According to HSE06, Nb2Se3 in P21/m (+2.4% biaxial strain in the (100) plane) has an average DOS within approximately ±0.2 eV of the Fermi level of 0.326 states/eV per atom, a strain energy per atom of 12.38 meV atom⁻¹ and a half-trace of the in-plane stress tensor (compression negative) of 3.743 GPa.
At the r²SCAN level, Co2 Ni2 Pt3 in I4mm, no. 107 shows an electron spin polarization in an energy window around E_F of -63.70 % and a largest atomic spin magnetic moment of 2.180 Bohr magnetons.
At the r²SCAN level, Sr2CuWO6 in C2/m shows a computed band-gap energy of 0.5 eV.
At the LDA level, IrCoAl2 in P4/mmm shows a total magnetic moment per atom of 0.0 μB/atom.
According to TPSS, CsCl-type cadmium(II) telluride has a V/N of 27 Å^3/atom. As measured, CdTe (F-43m) has a volume of 34.01 Å³/atom (diffraction).
At the PBEsol level, Au1 I1 Ni2 O6 in R3, no. 146 shows an average DOS within approximately ±0.2 eV of the Fermi level of 0.648 states/eV per atom and an electron spin polarization in an energy window around E_F of -31.50 %.
According to r²SCAN+D3(BJ), S3 V1 in P-1, no. 2 has a V/N of 18 Å^3/atom.
At the r²SCAN level, RuNi2Cu2Al5 in P4mm shows a formation enthalpy of -0.5 eV/atom.
At the rMS-RPBEl level, SrMgYTaO6 in F-43m shows a formation enthalpy of -2.8 eV/atom.
At the HISS level, As1 C1 F5 N2 O1 S2 in P2_1/c, no. 14 shows a computed direct band gap of 4.454 eV.
At the mBJ level, Ag2 Hg1 Se2 Sn1 Te2 in C2, no. 5 (remark: doubtful: the gap is so narrow that the bands may be inverted) shows an electron band mass of 0.06 m₀.
At the HSE06 level, Hg2 S7 Zn5 in I-4m2, no. 119 (-2% isotropic strain within the (001) plane) shows a computed band-gap energy of 1.7 eV.
At the LDA level, Cu1 In3 in Pm-3m, no. 221 shows a formation enthalpy of 0.2 eV/atom.
According to r²SCAN, Ca2ScPd4Ge3 in P-4m2 has a compression modulus of 96 GPa.
At the MACE-MPA-0 (machine-learned potential) level, Sn4SO7 in R3 shows an elastic stiffness constant C44 of 71.23 GPa, a Poisson's ratio (Voigt–Reuss–Hill average) of 0.327, a longitudinal acoustic velocity (polycrystalline average) of 5.718 km s⁻¹, a transverse sound velocity v_t of the polycrystalline aggregate of 2.899 km s⁻¹ and a Debye characteristic temperature from elastic data of 416.8 K.
At the PBEsol level, Pd3Co in P63/mmc (-0.75% biaxial strain in the (0001) plane) shows an ε_zz (z normal to the (0001) plane) of 0.633 %.